{"formula": "wolframite-type GaNbO4", "xc": "r²SCAN+rVV10", "volume [Å^3/atom]": 10.5, "experiment": "GaNbO4 (C2): volume = 12.59 Å³/atom (diffraction)"}
{"formula": "Zn3Te2I2", "sg": "P-4m2", "xc": "G0W0 with spin-orbit coupling", "calculated band gap [eV]": 2.92}
{"formula": "Ca2 N3 V1", "sg": "C2/c", "xc": "r²SCAN", "net magnetization [Bohr magnetons per atom]": 0.00}
{"formula": "InSb2Se4Cl", "sg": "C2/m", "xc": "an independent-particle absorption spectrum (r²SCAN+rVV10, shifted to HSE06's gap)", "photovoltaic efficiency limit for an absorber thickness of 100 nm [%]": 13.1, "589 nm birefringence": 0.616, "refractive index at 589 nm": 4.07, "calculated absorption onset relative to the band gap [eV]": 0.38}
{"formula": "SrAl2O4", "sg": "I-4", "xc": "r²SCAN", "formation energy per atom [eV/atom]": -3.26, "experiment": "SrAl2O4 (α, P21): formation enthalpy = -2338.9 kJ/mol (298 K)"}
{"formula": "B5 C1 Na1", "sg": "Pnma", "xc": "r²SCAN+rVV10", "calculated band gap [eV]": 1.69}
{"formula": "Cd1 Cl1 H1 O1", "sg": "P6_3mc", "xc": "r²SCAN+D4", "volume [Å^3/atom]": 14.8, "experiment": "volume = 14.87 Å³/atom (diffraction)"}
{"formula": "La1 Nb1 O6 Ti1", "sg": "Cm", "xc": "r²SCAN", "net magnetization [Bohr magnetons per atom]": 0.00}
{"formula": "V6TcSi", "sg": "Pm-3", "xc": "r²SCAN", "calculated density [g/cm3]": 6.80, "formation energy ΔEcp relative to the most competing phases [meV atom⁻¹]": 57, "cohesive energy [eV/atom]": 5.22, "total density of states (TDOS) at EF [per eV per atom]": 0.69}
{"formula": "RbTaO2Cl2", "sg": "P4/mmm", "case": "gap: HSE06, wavelength: 589, thickness: 500", "xc": "r²SCAN+rVV10 with independent particles and HSE06's gap", "ion-clamped dielectric constant within the independent-particle approximation (IPA)": 3.64}
{"formula": "ZrNbB4", "sg": "P6/mmm", "xc": "r²SCAN", "volume [Å^3/atom]": 9.7}
{"formula": "Tl2PbMo2O8", "sg": "R-3m", "xc": "r²SCAN+rVV10", "remark": "without LO-TO splitting", "highest Γ-point phonon frequency [1/cm]": 923}